Ti substituting for Sc in YScRhNi (space group F-43m) (1 in 8) was studied in PBEsol, where its density of states within about 0.4 eV of the Fermi energy equals 0.661 states/eV per atom.
Within HSE06, a (0001) film of Fe (about 8 Å thick) is found to have a total magnetic moment per atom of 2.86 μ_B/atom.
the tetragonal Sc5Co4Cu(101) surface (space group P4/mmm) (12.0 Å slab) was studied in r2SCAN+rVV10, where its surface energy per unit area equals 2.46 J/m^2.
the orthorhombic bismuth fluoride(100) surface (9.8 Å slab) was studied in r2SCAN, where its ionisation energy equals 7.71 eV.
Within PBEsol, the hexagonal Nb2RuCo3(10-10) surface (space group P63/mmc) (8.2 Å slab) is found to have a work function Φ of 4.29 eV.
Within HSE12s, the (110) surface of Co2Pt3 (space group I4/mmm) (5.7 Å film) is found to have a total magnetic moment per atom of 1.23 μ_B/atom.
Within vdW-DF, the monoclinic Y2IrNi(010) surface (space group P21/m) (6.1 Å slab) is found to have a work function Φ of 2.82 eV.
monoclinic K2PdCd2Cl8 (space group C2/m) was studied in r2SCAN, where its formation energy from the elements equals -1.45 eV atom⁻¹.
Within HSE06, the monoclinic Cs2PbBr4(100) surface (space group C2/m) (18.7 Å slab) is found to have a CBM depth below vacuum of 2.23 eV.
Substitutional Re on the Si site in gamma-pentaniobium trisilicide (1/12 substitution) was studied in r2SCAN+SOC, where its density of states within about 0.4 eV of the Fermi energy equals 0.652 states/eV per atom.
The (11-20) surface of LaAg2Sn (space group P63/mmc) (11.9 Å film) was studied in optB88-vdW (remark: doubtful: it includes the strain energy of another functional's geometry), where its surface energy per unit area equals 0.92 J/m^2.
orthorhombic Hf3Co3Ga (space group Cmcm) was studied in HSE06, where its density of states within about 0.4 eV of the Fermi energy equals 0.501 states/eV per atom.
Within MEAM (force field), rhombohedral Mn2Fe4Ni (space group R-3m) is found to have a volume per atom of 11.8 Å³/atom.
the monoclinic ScAgF4(010) surface (space group P21/c) (10.3 Å slab) was studied in r2SCAN (remark: doubtful: it includes the strain energy of another functional's geometry), where its surface energy per unit area equals 0.67 J/m^2.
Within HSE06, the Z-phase NbCrN(101) surface (11.1 Å slab) is found to have a density of states within about 0.2 eV of the Fermi energy of 0.323 states/eV per atom.
Within r2SCAN+rVV10, substitutional Ga on the Co site in double perovskite Pb2CoTeO6 (space group C2/m) (1/4 substitution) (remark: doubtful: the moment doesn't fit the electron count, so bands are partly filled on this k-mesh) is found to have a net spin magnetisation per cell of 8.8 Bohr magnetons and a highest spin moment of any atom of 2.596 Bohr magnetons.
monoclinic Ba3La3As2PSe3 (space group Cm) was studied in HSE06, where its elastic Debye temperature θD equals 252.2 K.
SrSc2SnO6 (space group R3) was studied in r2SCAN, where its harmonic average of the effective mass of holes over crystal directions equals 2.108 m₀.
Substitutional Nb on the Ti site in hexagonal Ti3Se4 (space group P63/m) (1/12 substitution) was studied in r2SCAN, where its energy of substitution equals 0.99 eV.
the monoclinic TiNb2C2(110) surface (space group C2/c) (13.3 Å slab) was studied in r2SCAN, where its density of states within about 0.2 eV of the Fermi energy equals 0.494 states/eV per atom.
Within PBEsol, triclinic GaBAl6N4As4 (space group P1) is found to have a volume per atom of 14.8 Å³/atom.
Within HSE06, neutral interstitial O in trigonal Ga6PAs2Sb3 (space group P3m1) (48-atom supercell, referenced to the pure elements) (remark: doubtful: it includes the strain energy of another functional's geometry) is found to have a defect formation energy of -1.05 eV.
Within PET-OMat-S (machine-learned potential), a neutral Al vacancy defect (next to 2 As and 2 Sb) in orthorhombic InAl3As3Sb (space group Amm2) (32-atom supercell, referenced to the pure elements) is found to have a defect formation energy of 2.93 eV.
Substitutional Co on the Cr site in L12 CrPt3 (space group Pm-3m) (1/8 substitution) was studied in r2SCAN (remark: doubtful), where its energy of substitution equals 0.95 eV.
monoclinic La3InSn3 (space group C2/m) was studied in r2SCAN, where its shortest interatomic distance equals 2.969 Å.
the tetragonal Ti5MoCu2(100) surface (space group I4/mmm) (8.9 Å slab) was studied in r2SCAN, where its work function Φ equals 4.23 eV.
Within HSE06, the trigonal Ge3Si2C(11-20) surface (space group P3m1) (9.3 Å slab) is found to have an ionisation energy of 4.63 eV.
Within HISS, a two-dimensional (2D) nanosheet of trigonal InGaSSe (space group P3m1) (number of layers: 1) is found to have an electron effective mass of 0.21 m₀.
A neutral Ga-on-Sc antisite (site 1 of 2) in Sc2In3GaN6 (space group P3m1) (36-atom cell) was studied in r2SCAN, where its computed width of the largest electronic gap close to EF equals 1.652 eV and its computed energy of the lowest unoccupied state relative to the highest occupied state equals 1.652 eV.
tetragonal Zr2Ni2Sn (space group P42/mnm) was studied in PET-OMat-S (machine-learned potential), where its volume per atom equals 17.2 Å³/atom. As measured, Zr2Ni2Sn (P4/mbm) has a volume of 17.05 Å³/atom (diffraction).
orthorhombic Co2Pt7 (space group Fmmm) was studied in PBEsol, where its formation energy from the elements equals -0.06 eV atom⁻¹.
Within SOGGA, a neutral O vacancy defect (site 3 of 3) in monoclinic Rb4K2Fe2O5 (space group Cm) (calculated in a cell of 26 atoms) (remark: doubtful) is found to have a computed width of the largest electronic gap close to EF of 0.893 eV.